| Crystal | Symmetry | System | Functional | Calculated band gap [eV] | observed |
|---|---|---|---|---|---|
| ScBa2Au3O7 | Pmmm, #47 | at a pressure of 8 GPa | HSEsol | 0.0 | - |
| SiO2 | P6222, #180 | - | PBE0@PBE | 8.3 | SiO2 (phase not stated): band gap = 9.0 eV (indirect) |
| Ga4Al2P5As | Pmm2, #25 | at a pressure of 1 GPa | PBE | 1.5 | - |
| alpha-NaOH | - | - | GW (G0W0 from PBE) | 6.0 | - |
| GaAl3O6 | R-3 | R-3 order with 50% unlike pairs | HSE06@PBE | 6.4 | GaAl3O6 (alloy, R-3c): band gap = 7.88 eV (film, XPS energy-loss onset) |
| BN | Fmm2, #42 | -3.6% (010) biaxial strain | GFN1-xTB (tight binding) | 4.1 | unstrained BN (phase not stated): band gap = 6.4 eV (300 K, indirect) |
| Ta3Ni2Si | Fd-3m | - | PBEsol | 0.0 | - |
| YGaAl2N4 | P-42m, #111 | under +3.6% shear between [110] and [001] | HSE06@PBE | 3.0 | - |
| YAl3N4 | P3m1, #156 | - | LDA | 2.3 | - |
| Na2BiNbO6 | R3, #146 | at the lattice parameters of Na2TaNbO6 | HSE06@PBE | 3.2 | - |
| AuAg2Cl3 | Cmcm, #63 | - | vdW-DF-C09 | 0.3 | - |
| Zn4SSe3 | P3m1, #156 | - | GW (G0W0 from PBEsol) | 2.3 | - |
| InGaScAlSe6 | Cm | - | PBEsol | 0.5 | - |
| Ca2SrSnF8 | P4mm, #99 | - | HSE06@PBE | 4.9 | - |
| Ga6Al2TeSe7 | P3m1, #156 | -1% (10-10) biaxial strain | HSE06@PBE | 1.0 | - |
| Ta2O5 | Pmmn | -0.75% uniaxial strain along [010] | r²SCAN | 2.9 | unstrained Ta2O5 (phase not stated): band gap = 4.2 eV (300 K) |
| wurtzite AlSb | P63mc, #186 | (11-20) in-plane biaxial strain of +1%, no out-of-plane cell relaxation | HSE06@PBE | 1.5 | unstrained AlSb (sphalerite, F-43m): band gap = 1.6 eV (298 K) |
| CuAu-ordered Ga2PAs | P-4m2, #115 | - | LDA | 0.9 | GaP0.5As0.5 (alloy, F-43m): band gap = 2.05 eV |
| Cd5SeTe4 | I-4, #82 | - | LDA | 0.4 | Cd5SeTe4 (alloy, F-43m): band gap = 1.43 eV (photoluminescence) |
| La2S2Te | I4/mmm | at 2 GPa | HSE06@PBE | 1.9 | - |
| ZrSn2S2Se4 | P3m1, #156 | - | LDA | 0.2 | - |
| Zr5NbN6 | P-3m1, #164 | - | r²SCAN | 0.0 | - |
| InAl3O6 | R3 | -2% biaxial strain in the (0001) plane | PBEsol+D3(BJ) | 3.8 | - |
| wurtzite InP | - | +0.8% [1-100] uniaxial strain | AM05 | 0.7 | InP (P63mc): band gap = 1.42 eV (nanostructure, 300 K, photoluminescence) |
| CdI2 | - | ultrathin sheet, in-plane ε_xx = ε_yy = +0.75% | PBE | 2.5 | - |
| Co2ZrSnH6 | Amm2, #38 | +1.6% (001) biaxial strain | PBEsol | 0.0 | - |
| LiLaMgAs2 | Pmmm | at 5 GPa | optB86b-vdW | 0.0 | - |
| Sr2BiNbO6 | I4/m, #87 | at a pressure of 2.5 GPa | LDA | 2.1 | - |
| HfTi2GeO8 | Imm2, #44 | at the lattice parameters of HfSn2GeO8 | PBE+U | 1.4 | - |
| CuZnO2 | P-4m2, #115 | at a pressure of 4 GPa | AM05 | 0.0 | - |
| Sr2SiCO6 | R32, #155 | (0001) in-plane biaxial strain of +3%, no out-of-plane cell relaxation | HSE06@PBE | 4.9 | - |
| Al3NO3 | R-3m, #166 | +2% [0001] uniaxial strain, lateral dimensions fixed | HSE06@PBE | 5.6 | - |